How well do first-principles methods describe Mo3Te4 (R-3)?

Lattice constant c. Experiment gives 11.65 Å and 11.674 Å (293 K, diffraction). Calculations give 11.74 Å with PBEsol and 11.9 Å with r2SCAN.

Lattice constant a. Measurements give 10.179 Å (trigonal Chevrel phase, hexagonal setting, diffraction) and 10.2 Å. Calculations give 10.38 Å with r2SCAN and 10.11 Å with PBEsol.

Volume. Measurements give 24.94 Å³/atom (293 K, diffraction). Calculations give 25.75 Å³/atom with r²SCAN+D4, 26.08 Å³/atom with PET-OMat-S (machine-learned potential), 25.71 Å³/atom with r²SCAN+D3(BJ)-ATM, 25.47 Å³/atom with MS1, 25.89 Å³/atom with r²SCAN0, 25.59 Å³/atom with r²SCAN+rVV10, 26.42 Å³/atom with r2SCAN, 25.76 Å³/atom with HSE06, 24.72 Å³/atom with PBEsol, 26.32 Å³/atom with PET-MAD-S 1.6 (machine-learned potential) and 25.67 Å³/atom with HISS.